Calculated properties

[CAM-B3LYP] Se (C2221), +1% uniaxial strain along [100]: theoretical smallest direct gap = 4.812 eV; vs measured: unstrained Se (P3221): smallest direct gap 1.95 eV (at an unstated temperature)
[DFT-HSE06] Al2Mg3SiO8 (No. 8), +1% equibiaxial strain in (010): theoretical smallest direct gap = 5.396 eV
[DFT-HSE06] ordered Li2Sn0.5Si0.5S3 (No. 1), +4.5% axial strain along [100] at fixed cross-section: theoretical smallest direct gap = 3.500 eV, median energy of the optical transitions = 7.838 eV, energy relative to the unstrained cell = 8.411 meV/atom, uniaxial stress, positive in tension = 2.945 GPa
[DFT-HSE06] Ba2MgUO6 (Fm-3m), +1% biaxial strain in the (111) plane: theoretical smallest direct gap = 3.937 eV